Calculations on ordered W₀.₅Mo₀.₅Se₂ (Pmmn) (+1% uniaxial strain along [010]) with MACE-MPA-0+D3(BJ) (machine-learned potential) (remark: without LO-TO splitting) yield an ω_max(Γ) of 321 cm^-1.
Calculations on ordered Ta₀.₅Nb₀.₅N (P3m1) with PET-OMat-S (machine-learned potential) (remark: without LO-TO splitting) yield an ω_max(Γ) of 673 cm^-1.
With PET-OMAD-S (machine-learned potential), we obtain for Pb3SnS2Se2 (Pmmm) (remark: without LO-TO splitting) an ω_max(Γ) of 188 cm^-1.
With PBE, we obtain for CsAuBr3 (I4/mmm) (on the lattice of CsAuI3) (remark: without LO-TO splitting) an ω_max(Γ) of 233 cm^-1.
Calculations on ordered HfSn₀.₅Ge₀.₅O₄ (Immm) (-1.2% uniaxial strain along [100]) with PBEsol (remark: without LO-TO splitting) yield an ω_max(Γ) of 787 cm^-1.
With PBEsol, we obtain for Cs2AuCuO2 (C2/m) (remark: without LO-TO splitting) an ω_max(Γ) of 604 cm^-1.
With PET-OMat-S (machine-learned potential), we obtain for Al2 Ga1 In3 N6 (P31m) (remark: without LO-TO splitting) an ω_max(Γ) of 684 cm^-1.
Calculations on Al1 As2 Ga2 P1 (Imm2) with PBE (remark: without LO-TO splitting) yield an ω_max(Γ) of 403 cm^-1.
With MACE-MPA-0 (machine-learned potential), we obtain for In2 O5 Zn2 (P6₃/mmc) (remark: without LO-TO splitting) an ω_max(Γ) of 642 cm^-1.
Calculations on Al1 Ga1 In1 P3 (Cm) (at 4 GPa) with PBE (remark: without LO-TO splitting) yield an ω_max(Γ) of 442 cm^-1.
With PBE, we obtain for AlB2-type tantalum diboride (remark: without LO-TO splitting) an ω_max(Γ) of 797 cm^-1.
Calculations on Ca1 Se6 Sn1 Zr2 (P4/mmm) with PBE (remark: without LO-TO splitting) yield an ω_max(Γ) of 253 cm^-1.
Calculations on Nb3 Si1 (Pm3̄m) with SevenNet-l3i5 (machine-learned potential) (remark: without LO-TO splitting) yield an ω_max(Γ) of 234 cm^-1.
Calculations on Cd3 S2 Te1 (P3m1) (-2% biaxial strain in the (0001) plane) with PBE (remark: without LO-TO splitting) yield an ω_max(Γ) of 278 cm^-1.
Calculations on a 2D form of Mo1 S1 Se1 with GFN1-xTB (tight binding) (remark: without LO-TO splitting) yield an ω_max(Γ) of 377 cm^-1.
Calculations on Au1 Hf2 (I4/mmm) (+4.5% biaxial strain in the (001) plane) with PBE (remark: without LO-TO splitting) yield an ω_max(Γ) of 156 cm^-1.
With rVV10, we obtain for Sn3 Te8 Zr1 (P3̄m1) (remark: without LO-TO splitting) an ω_max(Γ) of 176 cm^-1.
With PBEsol, we obtain for rock-salt tantalum carbide (Fm3̄m) (remark: without LO-TO splitting) an ω_max(Γ) of 566 cm^-1.
With r²SCAN, we obtain for ordered K₀.₄Na₀.₆Cl (I4/mmm) (remark: without LO-TO splitting) an ω_max(Γ) of 239 cm^-1.
Calculations on ordered Sn₁.₅Ge₁.₅N₄ (Imm2) with PET-OMat-S+D3(BJ) (machine-learned potential) (remark: without LO-TO splitting) yield an ω_max(Γ) of 805 cm^-1.
Calculations on ZrVN2 (P-6m2) with MACE-MPA-0 (machine-learned potential) (remark: without LO-TO splitting) yield an ω_max(Γ) of 552 cm^-1.
Calculations on tetragonal LaOF (P4/nmm) with PBEsol (remark: without LO-TO splitting) yield an ω_max(Γ) of 506 cm^-1.
With r²SCAN, we obtain for Pt2 Si3 (P6₃/mmc) (+2.4% biaxial strain in the (0001) plane) (remark: without LO-TO splitting) an ω_max(Γ) of 341 cm^-1.
With PBE, we obtain for willemite-II silicon nitride (+3% biaxial strain in the (001) plane, other dimensions held) (remark: without LO-TO splitting) an ω_max(Γ) of 841 cm^-1. In experiments on unstrained Si3N4 (P63/m), the highest zone-centre phonon is 1047 cm⁻¹ (Raman).
Calculations on ordered In₀.₇₅Al₀.₂₅P (P4̄3m) (+2.4% biaxial strain in the (001) plane) with r²SCAN (remark: without LO-TO splitting) yield an ω_max(Γ) of 382 cm^-1.
With PBE, we obtain for gallium niobate (GaNbO₄) (Cmmm) (+1% biaxial strain in the (001) plane) (remark: without LO-TO splitting) an ω_max(Γ) of 752 cm^-1.
With PBE, we obtain for Li1 Mn1 (Pm3̄m) (remark: not the ground state; without LO-TO splitting) an ω_max(Γ) of 396 cm^-1.
Calculations on ordered MnS₀.₅Se₀.₅ (R3̄m) (+4.5% biaxial strain in the (0001) plane) with SevenNet-0 (machine-learned potential) (remark: without LO-TO splitting) yield an ω_max(Γ) of 229 cm^-1.
With SevenNet-0 (machine-learned potential), we obtain for Al5 Co3 Ru2 (P6̄m2) (remark: without LO-TO splitting) an ω_max(Γ) of 386 cm^-1.
With PET-OMat-S (machine-learned potential), we obtain for Hg1 In1 K1 Na1 (P4/nmm) (remark: without LO-TO splitting) an ω_max(Γ) of 142 cm^-1.
With r²SCAN, we obtain for rock-salt InN (Fm-3m) (remark: without LO-TO splitting) an ω_max(Γ) of 284 cm^-1. When InN (F-43m) is measured, the highest zone-centre phonon is 457 cm⁻¹ (film, Raman scattering).
Calculations on C6 Hf1 Si5 (P3m1) with GFN1-xTB (tight binding) (remark: without LO-TO splitting) yield an ω_max(Γ) of 859 cm^-1.